Simulation summary

* HfTi2InB (P4/mmm): GGA-PBEsol incompressibility 134 GPa
* CuHgBa2 (R3m, No. 160): GGA-PBEsol incompressibility 16 GPa
* zinc metasilicate (ZnSiO3) (Amm2, No. 38): PBE0+SOC incompressibility 111 GPa; vs experiment: ZnSiO3 (ilmenite): bulk modulus 216 GPa (K' assumed 4, static compression XRD)
* NaCaClBr2 (Cmcm): PET-OMat-S (machine-learned potential) incompressibility 19 GPa
* Ta2Hf2CN3 (P3m1, No. 156): SevenNet-l3i5 (machine-learned potential) incompressibility 315 GPa
* chalcopyrite BeGeN2: GGA-PBEsol incompressibility 205 GPa
* GaAuSe2 (P42/m, No. 84): r²SCAN incompressibility 10 GPa
* thallium lead triiodide (TlPbI3) (R-3, No. 148): GGA-PBEsol incompressibility 15 GPa
* KTlPbI4 (Cm): PET-OMat-S (machine-learned potential) incompressibility 10 GPa
* GaKPH (P3m1, No. 156): GGA-PBEsol incompressibility 39 GPa
* AlSc5Sb6 (R3, No. 146): MACE-MPA-0 (machine-learned potential) incompressibility 51 GPa
* B2 YZn (Pm-3m): GGA-PBEsol incompressibility 66 GPa; vs experiment: bulk modulus 64.2 GPa (single crystal, from single-crystal elastic constants)
* YCsSeTe (R3m, No. 160): PET-MAD-S 1.6 (machine-learned potential) incompressibility 34 GPa
* ScZnAu4 (Cmmm): GGA-PBEsol incompressibility 139 GPa
* AgPt4Sr (F-43m, No. 216): PET-OMAD-S (machine-learned potential) incompressibility 152 GPa
* AlGa2P2As (Imm2, No. 44): GGA-PBEsol incompressibility 80 GPa
* ordered Hg0.25Zn0.75Te (P3m1, No. 156): Stillinger-Weber (force field) incompressibility 49 GPa
* ZnAlPS (R3m): GGA-PBEsol incompressibility 81 GPa
* ZrZn2O4 (Imma, No. 74): GGA-PBEsol incompressibility 155 GPa
* RhNiAg4 (Pmmm): GGA-PBEsol incompressibility 153 GPa
* Sn2Pb3SeTe4 (R-3m, No. 166): MACE-MPA-0 (machine-learned potential) incompressibility 38 GPa
* Zn2Mg3S3Se2 (Cm, No. 8): MACE-MPA-0 (machine-learned potential) incompressibility 56 GPa
* ZnHgCd2Te4 (P3m1, No. 156): HISS incompressibility 45 GPa
* AgSc2C (R-3m, No. 166): MACE-MPA-0 (machine-learned potential) incompressibility 76 GPa
* Ni2BaSi2N (I4/mmm, No. 139): MACE-MPA-0 (machine-learned potential) incompressibility 96 GPa
* Y4SbS3 (Cmmm, No. 65): MACE-MPA-0 (machine-learned potential) incompressibility 78 GPa
* Al2Cu4HfSr (P-6m2, No. 187): GGA-PBEsol incompressibility 78 GPa
* Hf2CSi (Pmn21, No. 31): GGA-PBEsol incompressibility 69 GPa
* quartz (silicon(IV) oxide) (P3221, No. 154), at a pressure of 3 GPa: PET-OMAD-S (machine-learned potential) incompressibility 47 GPa; vs experiment: SiO2 (quartz, P3121) at ambient pressure: bulk modulus 36.6 GPa
* CdZn3Ca2Se4Te2 (P1, No. 1): MACE-MPA-0+D3(BJ) (machine-learned potential) incompressibility 42 GPa
* GaAlAgKS4 (I-4, No. 82): HSE06 incompressibility 51 GPa
* CuAu2Mo (P4/mmm, No. 123): EAM (force field) incompressibility 144 GPa